Simulation summary

With SevenNet-0 (machine-learned potential), we obtain for AlSb (aluminum antimonide) in F-43m (under uniaxial strain of -1.5% in the [001] direction) a strain energy of 0.822 meV/atom and a uniaxial stress (tension positive) of -0.570 GPa.
With DFT (LDA), we obtain for InGaO3 in R-3 ((0001) in-plane biaxial strain of +3.6%) a strain energy of 33.19 meV/atom and an average in-plane stress (σxx + σyy)/2 (tensile > 0) of 12.96 GPa.
With r2SCAN+D3(BJ), we obtain for In5BN6 in Cm (remark: doubtful: the gap is so narrow that the bands may be crossed or inverted) a calculated direct band gap of 0.135 eV.
With DFT-PBE, we obtain for CsYTi2O6 in P4/mmm (pressure: 10 GPa) a (V − V0)/V0 of -5.196 %.
With mBJ, we obtain for LuScO3 (lutetium scandate) in R3m a calculated band gap of 4.57 eV.
Calculations on WMo2 in P-3m1 ((0001) in-plane biaxial strain of -0.5%) with DFT (LDA) yield a density of states within about 0.2 eV of the Fermi energy of 0.568 states/eV per atom, a Fermi velocity averaged over the Fermi surface of 7.679 10⁵ m/s, a strain energy of 1.059 meV/atom and an average in-plane stress (σxx + σyy)/2 (tensile > 0) of -2.300 GPa.
Calculations on TaMoSSe3 in P3m1 ((0001) in-plane biaxial strain of -1%) with r2SCAN+rVV10 yield a density of states within about 0.2 eV of the Fermi energy of 0.421 states/eV per atom.
With LAK, we obtain for GeBiSbTe4 in I-4m2 an atomic volume of 35.2 Å3/atom.
With HSE06@PBE, we obtain for YAl3O6 in C2/m (-3.6% biaxial strain in the (001) plane, other dimensions held) a calculated band gap of 6.95 eV.
Calculations on Ti2TaW3 in P3m1 (+1.6% biaxial (0001) strain at constant perpendicular cell length) with PET-OMat-S (machine-learned potential) yield a strain energy of 10.99 meV/atom and an average in-plane stress (σxx + σyy)/2 (tensile > 0) of 6.430 GPa.
With DFT-PBEsol, we obtain for Ba2LaNbO6 in C2/m ((001) in-plane biaxial strain of -3.6%) a lowest ω_opt(Γ) (< 0 if imaginary) of 99.88 cm-1.
Calculations on ZrC (zirconium carbide) in Fm-3m (with the lattice vectors of TaC) with PET-OMat-S (machine-learned potential) yield a Hill-averaged shear modulus GH of 234.7 GPa, a modulus of elasticity (Hill average) of 585.9 GPa, an elastic stiffness c11 of 834.0 GPa, an elastic stiffness c12 of 164.5 GPa, an elastic stiffness c44 of 184.5 GPa and a Poisson's ratio from the Hill-averaged bulk and shear moduli of 0.248. Experimentally, unstrained ZrC (Fm-3m) has a shear modulus of 162 GPa, a C11 of 470 GPa (roughly, at room temperature, from phonon dispersion curves), a C12 of 100 GPa (roughly, at room temperature, from phonon dispersion curves) and a C44 of 160 GPa (roughly, at room temperature, from phonon dispersion curves). Experimentally, unstrained ZrC (cubic, Fm-3m) has a Poisson's ratio of 0.19. Experimentally, unstrained ZrC (face-centred cubic, Fm-3m) has a Young's modulus of 380 GPa (293 K).
Calculations on a sheet of BiSbSe3 with DFT (LDA) (remark: doubtful) yield an E_vac − E_CBM of 5.09 eV.
Calculations on Na2LiNbO4 in P-6m2 with revPBE yield a lowest ω_opt(Γ) (< 0 if imaginary) of -93.31 cm-1.
With DFT (r2SCAN), we obtain for Al4PAs3 in Amm2 a longitudinal wave speed cL in a polycrystal of 6.463 km s⁻¹, an aggregate shear-wave velocity VS of 3.709 km s⁻¹ and a Debye temperature from elastic wave velocities of 435.9 K.
With DFT (r2SCAN), we obtain for AlTaO4 (aluminum tantalate) in C2/m (under uniaxial strain of -2.25% in the [010] direction) a directionally averaged hole effective mass (harmonic mean) of 2.623 m_0, a strain energy of 6.163 meV/atom and a uniaxial stress (tension positive) of -7.254 GPa.
With SevenNet-l3i5 (machine-learned potential), we obtain for Sr2ZrSnO6 in I4/m an E − E(P4/mbm) of -8.84 meV/atom.
Calculations on InB7N8 in Amm2 (pressure: 4 GPa) with GFN1-xTB (tight binding) yield an atomic volume of 9.3 Å3/atom.
With revPBE, we obtain for RuCoNi2Al4 in R-3m ((0001) in-plane biaxial strain of -0.8%) a density of states within about 0.2 eV of the Fermi energy of 0.457 states/eV per atom, a spin polarisation near the Fermi level of 12.26 % and a largest on-site spin moment of 0.748 μB.
With SevenNet-l3i5 (machine-learned potential), we obtain for M'-lutetium tantalate (ε = +1.5% along [010], all other strain components zero) a strain energy of 1.501 meV/atom and a uniaxial stress (tension positive) of 2.567 GPa.
Calculations on Ca2GeCrO5 in Cm with PBE+U yield an atomic volume of 14.0 Å3/atom.
With DFT-PBEsol, we obtain for Si2GeSn in P-4m2 (+1% biaxial (110) strain at constant perpendicular cell length) a strain energy of 2.241 meV/atom and an average in-plane stress (σxx + σyy)/2 (tensile > 0) of 1.563 GPa.
With GW (G0W0@PBEsol), we obtain for cubic strontium titanate ((111) in-plane biaxial strain of -4.5%) a calculated direct band gap of 3.486 eV. In the lab, unstrained SrTiO3 (perovskite, Pm-3m) shows a smallest direct gap of 3.75 eV (ellipsometry).
Calculations on V4NbN5 in R-3m with DFT-PBEsol yield a density of states within about 0.2 eV of the Fermi energy of 0.751 states/eV per atom.
With PBE+D3(BJ), we obtain for Al4Te2SeS in P3m1 (pressure: 2 GPa) a lowest ω_opt(Γ) (< 0 if imaginary) of 32.31 cm-1.
Calculations on IrCuAl6 in P-6m2 with PET-MAD-S 1.6 (machine-learned potential) yield an elastic stiffness c44 of 30.52 GPa and a Poisson's ratio from the Hill-averaged bulk and shear moduli of 0.435.
Calculations on AuPdSn2 in P-31m (pressure: 4 GPa) with DFT-PBE (remark: doubtful) yield a density of states within about 0.4 eV of the Fermi energy of 0.365 states/eV per atom.
With rev-vdW-DF2, we obtain for Sn4C3Ge in P3m1 (under uniaxial strain of -1.5% in the [0001] direction) a density of states within about 0.2 eV of the Fermi energy of 0.194 states/eV per atom.
Calculations on Fe2CoPt5 in P4/mmm with DFT-PBE yield a density of states within about 0.2 eV of the Fermi energy of 0.759 states/eV per atom, a spin polarisation near the Fermi level of -21.90 % and a largest on-site spin moment of 3.061 μB.
Calculations on hexagonal yttrium orthoaluminate with GW (G0W0@PBE) yield a calculated direct band gap of 5.747 eV.
With MACE-MPA-0 (machine-learned potential), we obtain for Cr6ZnGeC2 in P4/mmm a lowest ω_opt(Γ) (< 0 if imaginary) of 65.12 cm-1.
Calculations on Hf3NbTi2N6 in C2/m with DFT (LDA) yield a density of states within about 0.4 eV of the Fermi energy of 0.420 states/eV per atom.